When LaIrIn₅ [P4/mmm] is calculated with r2SCAN meta-GGA, the calculated bandgap is 0.00 eV.
When Al₆P₅N [P31m] ((0001) plane strained biaxially by +2.4%, remaining dimensions unchanged) is calculated with DFT (PBE), the calculated bandgap is 1.37 eV.
When titanium phosphide (TiP) [P6₃/mmc] (cell parameters taken from TiAs) is calculated with RPBE, the calculated bandgap is 0.00 eV.
We ran r2SCAN+rVV10 on Ti₂FeAlO₆ [Pmm2] and found that its calculated bandgap is 0.00 eV.
When Y₂NF₂Br [P-6m2] is calculated with DFT-LDA, the calculated bandgap is 2.46 eV.
When MgGeSi2O6 [R3] is calculated with B3LYP, the calculated bandgap is 5.13 eV.
We ran r2SCAN meta-GGA on Ba3Zr2SnO9 [P4/mmm] (at 4 GPa) and found that its calculated bandgap is 3.62 eV.
We ran GW (G0W0 from PBE) on aluminum nitride (AlN) ([0001]–[11-20] shear strain: +2.4%) and found that its calculated bandgap is 5.84 eV. Experimentally, unstrained AlN (wurtzite, P63mc) has a band gap of 6.2 eV (298 K).
We ran DFT (PBEsol) on Hf₂ZrVO₈ [C2/m] and found that its calculated bandgap is 0.00 eV.
When 1T-HfS2 [P-3m1] is calculated with HSE06 hybrid DFT, the calculated bandgap is 1.62 eV. When it is measured, the band gap is 1.96 eV (1T octahedral layered).
We ran GW (G0W0 from PBE) on LiCdF₃ [Pm-3m] and found that its calculated bandgap is 5.43 eV.
When NiTeSe [P3m1] (+1% uniaxial strain along [0001]) is calculated with DFT (PBEsol), the calculated bandgap is 0.00 eV.
When Sr₂ZrSnO₆ [I4/m] (-1.6% biaxial strain parallel to (100)) is calculated with DFT (PBEsol), the calculated bandgap is 4.26 eV.
When Mn₂PtNi [Pmmm] (+1.5% biaxial strain parallel to (001)) is calculated with DFT-LDA (remark: doubtful), the calculated bandgap is 0.00 eV.
When SnHfSiO₆ [P2] (1.5 GPa) is calculated with DFT-LDA, the calculated bandgap is 3.37 eV.
When Pt₃NiAl₄ [R3] (+3% uniaxial deformation along [11-20]) is calculated with DFT (PBE), the calculated bandgap is 0.00 eV.
When barium zirconium sulfide (BaZrS₃) [P6₃/mmc] (cell parameters taken from BaZrSe₃) is calculated with DFT (PBEsol) (remark: doubtful: the gap is so narrow that the bands may be crossed or inverted), the calculated bandgap is 0.05 eV. In experiments on unstrained BaZrS3 (distorted perovskite, Pnma), the band gap is 1.85 eV (ceramic, optical measurement).
We ran DFT (PBE) on BaSrMgReO₆ [F-43m] (-0.75% uniaxial deformation along [001]) and found that its calculated bandgap is 0.00 eV.
We ran DFT (PBEsol) on Nb₃CN₂ [P-3m1] (+1.2% biaxial strain parallel to (0001)) and found that its calculated bandgap is 0.00 eV.
We ran vdW-DF-C09 on a sheet of VOCl (-2% biaxial strain in its plane) and found that its calculated bandgap is 0.00 eV.
When Ba₃AsPO₈ [R3m] (+1.5% uniaxial deformation along [0001]) is calculated with PBEsol+D3, the calculated bandgap is 4.27 eV.
When RbKCa₂F₆ [Fm-3m] (uniaxial [001] strain of +3%, laterally clamped) is calculated with HSE06@PBE, the calculated bandgap is 8.40 eV.
When AlB₂N₃ [Amm2] is calculated with HSEsol, the calculated bandgap is 3.75 eV.
When B2 NiAl [Pm-3m] (-1.5% biaxial strain in the (111) plane) is calculated with DFT (PBEsol), the calculated bandgap is 0.00 eV. Measurements on unstrained NiAl (CsCl structure, Pm-3m) find a band gap of 0 eV (metallic, no gap).
When a sheet of Mo₃S₄Te₂ (uniaxially strained by +0.8% along a shortest lattice vector) is calculated with GLLB-SC, the calculated bandgap is 2.07 eV.
When Ti₂NbAlC₂ [P3m1] (9 GPa) is calculated with DFT (PBEsol), the calculated bandgap is 0.00 eV.
When K₂TaVO₆ [Amm2] (-2.25% biaxial strain parallel to (001)) is calculated with HSE06 hybrid DFT, the calculated bandgap is 3.46 eV.
We ran LAK on WCrS₂Se₂ [P3m1] ([11-20]–[0001] shear strain: +1.12%) (remark: doubtful: the gap is so narrow that the bands may be crossed or inverted) and found that its calculated bandgap is 0.11 eV.
We ran DFT (PBEsol) on PbSi₅N₈ [R-3m] and found that its calculated bandgap is 0.96 eV.
We ran HSE06@PBE on In₂GaAlN₄ [P3m1] (-1% biaxial strain parallel to (0001)) and found that its calculated bandgap is 1.48 eV.
When AlAsS₂Se₂ [P-4] (+2% uniaxial deformation along [110]) is calculated with SCAN, the calculated bandgap is 1.41 eV.
When zinc-blende ZnSe [F-43m] (+1% biaxial strain in the (001) plane) is calculated with GW (G0W0 from PBEsol), the calculated bandgap is 1.97 eV. In the lab, unstrained ZnSe (zincblende, F-43m) shows a band gap of 2.67 eV.